Calculated properties

Compound  Symmetry  Case  Functional  Remark  Result  experiment
CaLa2InN  P4/mmm, tetragonal  -  HISS  -  density of states within about 0.4 eV of the Fermi level 0.241 states/eV per atom; highest zone-centre vibration of the computed cell 388.0 cm⁻¹  -
NbRuAs  F-43m, cubic  -  AK13  -  hole mass (harmonic mean over directions) 0.651 m_e  -
Hf2SSeTe2  P3m1, trigonal  -  r2SCAN+rVV10  -  bulk modulus 31 GPa  -
Ca2Hg2SiGe  P-6m2, hexagonal  -  DFT-HSE06  -  bulk modulus 51 GPa  -
ordered Ti0.75Zr0.25Ru  Pmmm, orthorhombic  -  PET-MAD-S 1.6 (machine-learned potential)  -  bulk modulus 151 GPa  -
In4NSb3  P3m1, trigonal  -  vdW-DF  -  density of states within about 0.2 eV of the Fermi level 0.246 states/eV per atom  -
cadmium diphosphide  Pna2_1, orthorhombic  -1.5% [010] uniaxial strain  DFT-HSE06  -  computed smallest direct gap 2.481 eV  unstrained CdP2 (P43212): band gap = 2.02 eV (single crystal, 293 K)
MgFe2O3  C2/m, monoclinic  -  WC  not the ground state  net magnetic moment 0.00 μB per atom  -